First-principles data

Sc3GeTe2 (space group Immm), on the lattice of Sc3SiTe2
functional: PBEsol
lowest optical phonon frequency at Γ (imaginary shown as negative): 66.55 cm^-1

Cu4Ti3 (space group #139)
functional: r2SCAN+rVV10
near-Fermi-level density of states (DOS, window half-width ≈ 0.2 eV): 0.396 states/eV per atom
spin polarisation near the Fermi level: -5.21 %
largest local magnetic moment (spin contribution): 0.379 μB
lab value: ordered moment 0.17 μB (single crystal, for Ti, 5 K, single-crystal neutron diffraction)

MgZnSi2P4 (space group I-4)
functional: PBEsol
V/N: 19.7 Å³/atom

Mg2SiO4 (dimagnesium silicate) (space group #227), biaxially strained by -3.6% in the (001) plane
functional: r2SCAN
crystal density: 3.745 g/cm3
mean nearest-neighbor separation: 1.745 Å
shortest Mg nearest-neighbour distance: 1.991 Å
longest Mg–neighbour distance in the first coordination sphere: 2.098 Å
out-of-plane strain ε⊥ for the (001) orientation: 2.506 %
lab value: unstrained Mg2SiO4 (ringwoodite (γ), Fd-3m): density 3.559 g/cm³ (single crystal)

Na2CuSiS2Se2 (space group Fmm2)
functional: r2SCAN
V/N: 23.6 Å³/atom

GaZnCsF6 (space group #149), at the lattice parameters of CsZnAlF6
functional: PBEsol
static dielectric constant ε0: 5.6

HfRb2Cl2I4 (space group #12), ε_[100] = +1%, uniaxial
functional: WC
calculated minimum direct energy gap: 2.369 eV

CsKH4N2 (space group Pm)
functional: AFQMC
atomization energy per atom: 2.972 eV atom⁻¹

FeMn (space group #187)
functional: PET-OMAD-S (machine-learned potential)
remark: without LO-TO splitting
highest Γ-point phonon frequency: 275 cm^-1

Mg2PtRhCu4 (space group I4/mmm)
functional: HSEsol
near-Fermi-level density of states (DOS, window half-width ≈ 0.2 eV): 0.202 states/eV per atom

Mg4YSc3Ir2 (space group Amm2), -2.25% biaxial strain in the (010) plane, other dimensions held
functional: PET-OMAD-S (machine-learned potential)
lowest optical phonon frequency at Γ (imaginary shown as negative): 105.6 cm^-1

VTiHfN3 (space group #156), biaxially strained by +0.8% in the (0001) plane
functional: PET-OMat-S (machine-learned potential)
V/N: 10.2 Å³/atom